Calculated properties

Ga₄PAsSb₂ (I4̄2m, no. 121), fixed In₄PAsSb₂ cell; r2SCANh; computed energy band gap: 0.00 eV
UPt₂Si₂ (P4/nmm, no. 129); OFR2; computed energy band gap: 0.00 eV; vs lab value: band gap 0 eV (a metal, no gap)
Sc₆In₂N (Fm3̄m, no. 225), +3% (111) biaxial strain; r2SCAN-L; computed energy band gap: 0.00 eV
C6H22Cl4N2Sn (P-1); HSE06+D3(BJ); computed energy band gap: 5.72 eV
LaYO₃ (P3m1, no. 156); DFT (PBEsol); computed energy band gap: 3.99 eV
CsRhS2 (R3m); rVV10; computed energy band gap: 1.03 eV
PtNi₂Si₆ (I4/mmm, no. 139); r2SCAN meta-GGA; computed energy band gap: 0.00 eV
Ru₂CoNi₂Al₃ (R3m, no. 160), +1% [11̄00] uniaxial strain; r2SCAN meta-GGA; computed energy band gap: 0.00 eV
C₂₄H₁₀F₂₄N₁₀Ir₂ (P1̄, no. 2); HSE06 hybrid DFT; computed energy band gap: 4.30 eV
Ba3CaGe2O8 (P-3m1); r2SCAN meta-GGA; computed energy band gap: 4.99 eV
Ca2In6Cd (P-3m1), on the lattice of Sr2In6Cd; r2SCAN meta-GGA; computed energy band gap: 0.00 eV
ordered Zr₀.₅Ti₀.₅Pd (P4/mmm, no. 123), under biaxial strain of -1.5% in the (001) plane, other dimensions fixed; HSE03; computed energy band gap: 0.00 eV